Within PBEsol, at 300 K with vibrations, on the crystal relaxed again in that, hcp Tm (P63/mmc) is found to have a volume of 28.9 Å³/atom. Experiment gives it a volume of 30.27 Å³/atom (diffraction).
Within LAK, δ-MoN (P6_3mc) is found to have a volume of 10.3 Å³/atom. In the lab, it shows a volume of 10.01 Å³/atom (diffraction).
Within AM05, indium antimonide (InSb) is found to have a volume of 34.9 Å³/atom. As measured, InSb (F-43m) has a volume of 34.12 Å³/atom (diffraction).
B2 ScRh (Pm-3m) was studied in SCAN, where its volume equals 16.4 Å³/atom. In the lab, it shows a volume of 16.45 Å³/atom (diffraction).
K3SmAs2S8 (C2/c) was studied in BEEF-vdW, where its volume equals 29.4 Å³/atom. Experiment gives it a volume of 27.49 Å³/atom (220 K, diffraction).
Within vdW-DF-cx, rock-salt CoO (Fm-3m) is found to have a volume of 8.8 Å³/atom. In experiments on CoO (Fm-3m), the volume is 9.65 Å³/atom (diffraction).
beta-RuP4 (P-1) was studied in GGA-PBEsol, where its volume equals 15.3 Å³/atom. In the lab, it shows a volume of 15.44 Å³/atom (diffraction).
orthorhombic CsPbBr3 (Pnma) was studied in BLYP, where its volume equals 44.8 Å³/atom. Experimentally, CsPbBr3 (Pnma) has a volume of 39.83 Å³/atom (diffraction).